Computed values

## Gd₂CS [P6₃/mmc, #194]
DFT (PBE) results
volume: 20.0 Å³/atom

## AgTe [Cmcm]
r2SCAN meta-GGA results
volume: 27.0 Å³/atom
measured: AgTe (Pnma): volume = 25.74 Å³/atom (diffraction)

## potassium calcium osmium phosphide (KCaOs₄P₄) [P4/mmm, #123]
r2SCAN+rVV10 results
density: 8.91 g/cm³
cohesive energy: 5.76 eV/atom
states at Fermi level: 0.257 per eV per atom

## manganese(II) oxide [Cmc2₁, #36]
HSE06 hybrid DFT results
net magnetic moment: 0.00 μB/atom